Within PET-OMat-S (machine-learned potential), monoclinic Ti3Rh6Fe2Co (space group No. 12) is found to have a polycrystalline transverse sound velocity of 3.005 km/s and a Debye temperature ΘD from the average sound velocity of 415.8 K. Within LAK, cubic YbPt3 (space group No. 221) is found to have a mean atomic volume of 17.2 Å³/atom. Experimentally, it has a volume of 16.48 Å³/atom (diffraction). tetragonal Ir2RhPt (space group No. 123) was studied in DFT (LDA), where its average DOS within approximately ±0.4 eV of the Fermi level equals 1.315 states/eV per atom. Within HSE03, the (110) surface of orthorhombic Al2Se3 (space group No. 44) (10.9 Å slab) is found to have a computed Eg of 2.85 eV. When bulk Al2Se3 (wurtzite, P63mc) is measured, the band gap is 3.1 eV (298 K). The (100) surface of tetragonal AgCuIn2Se4 (space group No. 121) (8.9 Å slab) was studied in HLE16, where its electron affinity χ equals 6.26 eV. A neutral Cd vacancy in a sheet of CdCl2 (36-atom cell, Cl-rich) was studied in PET-OMat-S (machine-learned potential), where its E_form equals 1.32 eV. tetragonal Mg5Zr4 (space group No. 139) was studied in DFT (PBEsol), where its mean atomic volume equals 22.2 Å³/atom. tetragonal PtPd6Ag (space group No. 123) was studied in DFT (r2SCAN), where its mean atomic volume equals 15.3 Å³/atom. Within PBEsol+DMFT, the Ni(Cr) defect in trigonal NaCrSe2 (space group No. 164) (on 1 of 9 sublattice sites) is found to have a maximum long-time d-shell magnetic moment in the paramagnetic phase of 3.233 μB and a max. instantaneous d moment of 3.431 μB. The (10-11) surface of rhombohedral Y4Pd2Ag (space group No. 166) (12.6 Å slab) was studied in HISS (remark: doubtful: it includes the strain energy of another functional's geometry), where its E_surf equals 1.08 J/m2. The (100) surface of orthorhombic ScTiN (space group No. 62) (10.6 Å slab) was studied in HSE03, where its computed Eg equals 0.00 eV. rhombohedral Fe5Al2 (space group No. 166) was studied in DFT (LDA), where its average DOS within approximately ±0.4 eV of the Fermi level equals 0.707 states/eV per atom, its DOS spin polarization near EF equals -35.70 % and its highest spin magnetic moment among all atomic sites equals 2.495 μB. The (100) surface of Pb4AsI5 (space group C2/m) (9.6 Å film) was studied in DFT (LDA), where its E_surf equals 0.13 J/m2. Within hybrid DFT (HSE06), the (001) surface of orthorhombic Mg2LaY2 (space group No. 63) (5.5 Å slab) is found to have a computed Eg of 0.00 eV. A sheet of monoclinic Sb2Te5 (space group No. 12) (number of layers: 2) was studied in r²SCAN+D3(BJ), where its ionization potential (IP) equals 5.06 eV. monoclinic CdZn2Se3 (space group No. 11) was studied in optPBE-vdW, where its computed direct gap Eg,dir equals 1.190 eV. Within r²SCAN+D3(BJ)-ATM, the (100) surface of Ag5Cu3 (space group C2/m) (13.5 Å film) is found to have an electron work function of 4.27 eV. Within DFT (r2SCAN), the V(O)× defect (next to 1 Ta and 2 Ti) in monoclinic TiTaO4 (space group No. 14) (36-site supercell, all Δμ = 0 relative to the elemental phases) is found to have an E_form of 6.71 eV. Within HSEsol, the Se(Cl) defect in tetragonal PrTeCl (space group No. 129) (25% Se substitution) (remark: doubtful) is found to have a highest spin magnetic moment among all atomic sites of 1.919 μB. Within hybrid DFT (HSE06), the V(Ti)× defect (site 1 of 3) in trigonal Ti3CrAl2C2 (space group No. 156) (32-atom host supercell) is found to have an average DOS within approximately ±0.4 eV of the Fermi level of 0.308 states/eV per atom, a DOS spin polarization near EF of -6.20 % and a highest spin magnetic moment among all atomic sites of 2.016 μB. The V(Se)× defect in a sheet of TeSe2 (36-atom host supercell) was studied in HSE12 (remark: doubtful: the cells may differ in a second way, such as a distortion that only some of them made, so their differences needn't come from the stated change), where its electron affinity χ equals 4.43 eV. The (110) surface of tetragonal CaMgLaAg (space group No. 99) (8.0 Å slab) was studied in hybrid DFT (HSE06), where its electron work function equals 3.01 eV. Within SevenNet-0 (machine-learned potential), Cl substituting for O in Cs2Rb2OBr2 (space group I4/mmm) (1 in 5) is found to have an energy of substitution of -1.69 eV. Within DFT (r2SCAN), the V(Y)× defect (next to 4 Ca and 8 Y) in tetragonal CaMgY2 (space group No. 99) (32-atom host supercell) is found to have an average DOS within approximately ±0.4 eV of the Fermi level of 1.281 states/eV per atom.